{"formula": "GaAlN2", "sg": "P3m1", "case": "(11-20) surface, 6.3 Å film", "xc": "DFT (PBE)", "calculated direct band gap [eV]": 2.328}
{"formula": "Bi2Te3", "sg": "R-3m, No. 166", "xc": "PBE+D3", "calculated direct band gap [eV]": 0.244, "experiment": "smallest direct gap 0.18 eV"}
{"formula": "MgAgAs-type LuAuSn (110) surface", "case": "4.7 Å thick film", "xc": "r2SCAN meta-GGA", "calculated direct band gap [eV]": 0.395}
{"formula": "claudetite (As2O3)", "sg": "P2_1/c, No. 14", "case": "sheet, 1 monolayer", "xc": "HSE06@PBE", "calculated direct band gap [eV]": 5.543, "experiment": "bulk As2O3 (monoclinic, P21/c): band gap 4.0 eV"}
{"formula": "Sn2GeSeTe2", "sg": "P3m1, No. 156", "xc": "DFT (PBEsol)", "calculated direct band gap [eV]": 0.216}
{"formula": "SrZrO2", "sg": "R3m", "xc": "DFT (PBE)", "calculated direct band gap [eV]": 0.721}
{"formula": "wurtzite MgTe (11-20) surface", "case": "9.2 Å thick film", "xc": "HSE06 hybrid DFT", "calculated direct band gap [eV]": 3.501, "experiment": "bulk MgTe (β, wurtzite, P63mc): band gap 3.49 eV (direct)"}
{"formula": "ordered Cd0.8Hg0.2Te", "sg": "I-4, No. 82", "xc": "DFT (PBEsol)", "calculated direct band gap [eV]": 0.347, "experiment": "Cd0.8Hg0.2Te (alloy, F-43m): band gap 1.05 eV (300 K, optical transmission)"}
{"formula": "SnSb2Te4", "sg": "R-3m, No. 166", "xc": "HSEsol", "calculated direct band gap [eV]": 0.311}
{"formula": "CdTiCl6", "sg": "C2", "case": "sheet, 1 layer", "xc": "DFT-LDA", "calculated direct band gap [eV]": 1.962}
{"formula": "SnGe2SSe2 (11-20) surface", "sg": "P3m1, No. 156", "case": "7.9 Å thick film", "xc": "DFT (PBEsol)", "calculated direct band gap [eV]": 0.842}
{"formula": "Al5InP6", "sg": "Cm", "case": "(010) surface, 11.7 Å film", "xc": "HSE06 hybrid DFT", "calculated direct band gap [eV]": 2.366}
{"formula": "Ge4H", "case": "sheet", "xc": "DFT (PBE)", "remark": "doubtful: the gap is so narrow that the bands may be crossed or inverted", "calculated direct band gap [eV]": 0.107}
{"formula": "ordered CuAl0.5Ga0.5O2", "sg": "P-3m1, No. 164", "xc": "HSE06 hybrid DFT", "calculated direct band gap [eV]": 4.098}
{"formula": "ordered Hf0.5Zr0.5O2 (010) surface", "sg": "P2_1/m, No. 11", "case": "5.4 Å thick film", "xc": "PBE0@PBE", "calculated direct band gap [eV]": 5.471}
{"formula": "GeS2", "sg": "P4_2/nmc, No. 137", "xc": "PBE+D3", "calculated direct band gap [eV]": 1.260}
{"formula": "matlockite-type BaFI", "sg": "P4/nmm", "case": "(100) surface, 6.9 Å film", "xc": "HSE06@PBE", "calculated direct band gap [eV]": 4.088}
{"formula": "ordered Cd0.5Zn0.5Te (11-20) surface", "sg": "P3m1, No. 156", "case": "8.8 Å thick film", "xc": "DFT-LDA", "calculated direct band gap [eV]": 1.631}
{"formula": "MgZnI4", "sg": "P2/m", "case": "sheet, 1 layer", "xc": "PBEsol+D3(BJ)", "calculated direct band gap [eV]": 2.570}
{"formula": "karrooite (MgTi2O5)", "case": "(001)-oriented surface, 14.8 Å thick film", "xc": "DFT-LDA", "calculated direct band gap [eV]": 2.607, "experiment": "bulk MgTi2O5 (pseudobrookite, Cmcm): band gap 3.4 eV"}
{"formula": "rutile GeO2 (100) surface", "sg": "P4_2/mnm, No. 136", "case": "8.9 Å thick film", "xc": "HSE06@PBE", "calculated direct band gap [eV]": 3.946, "experiment": "bulk GeO2 (rutile, P42/mnm): band gap 4.68 eV (10 K, optical absorption)"}
{"formula": "PbBr2", "sg": "P6_3mc, No. 186", "case": "sheet, 1 monolayer", "xc": "rVV10", "calculated direct band gap [eV]": 3.031, "experiment": "bulk PbBr2 (Pnma): band gap 4.1 eV (8 K, two-photon excitation spectroscopy)"}
{"formula": "ordered Ca0.5Sr0.5F2 (11-20) surface", "sg": "R-3m, No. 166", "case": "7.9 Å thick film", "xc": "DFT (PBEsol)", "calculated direct band gap [eV]": 5.720}
{"formula": "AlAs", "xc": "HSEsol", "calculated direct band gap [eV]": 2.804, "experiment": "smallest direct gap 3.13 eV (Γ point)"}